Crystal	Symmetry	System	Method	Remark	Result	experiment
corundum-type Ti2O3(0001) slab	R-3c, rhombohedral	9.3 Å thick layer	PBEsol	-	density of states within about 0.2 eV of the Fermi energy 1.004 states/eV per atom	-
ThCo2Si2(100) slab	I4/mmm, tetragonal	8.0 Å thick layer	PBEsol	-	E_surf 1.95 J/m2	-
MoSeTe	Pmn21	-	rVV10	-	Hill shear modulus 22.15 GPa; Young's modulus (Voigt–Reuss–Hill average) 56.30 GPa; Poisson's ratio (Voigt–Reuss–Hill average) 0.271	-
PbGe3(11-20) slab	P3m1, trigonal	10.5 Å thick layer	PBE+D3	-	density of states within about 0.2 eV of the Fermi energy 0.319 states/eV per atom	-
3R-TaS2	-	atomically thin sheet, 4 monolayers	LDA	-	workfunction 6.23 eV	TaS2 (P63/mmc): work function 5.6 eV
pyrite-type PdF2(001) slab	-	10.5 Å thick layer	PBEsol	doubtful: the cells may differ in a second way, such as a distortion that only some of them made, so their differences needn't come from the stated change	avg. NN distance r_NN 2.000 Å; slab thickness d between the centres of the outermost atoms 10.25 Å; shortest interatomic distance 1.992 Å	-
Ti2CO2	I-4m2, tetragonal	As_C defect, 1 of 5 replaced	LDA	doubtful	net spin magnetisation per cell 0.000 Bohr magnetons; largest atomic spin magnetic moment 0.000 Bohr magnetons	-
In2O3	C2/m	(100) surface, 5.8 Å film	r2SCAN+D3(BJ)	-	ionisation energy 6.49 eV	In2O3 (Ia-3): ionisation energy 8.15 eV
RhPt(110) slab	P4/mmm, tetragonal	9.6 Å thick layer	revPBE	-	calculated band gap E_g 0.00 eV	-
ordered Hg0.8Zn0.2Te	Imm2, orthorhombic	-	LDA	-	lowest ω_opt(Γ) (< 0 if imaginary) 20.72 1/cm	-
NbVAs4	Cm	(010) surface, 8.4 Å film	PBE	-	E_surf 1.47 J/m2	-
Al2Se3(010) slab	Cc, monoclinic	13.4 Å thick layer	SCAN	-	electron affinity 3.93 eV	-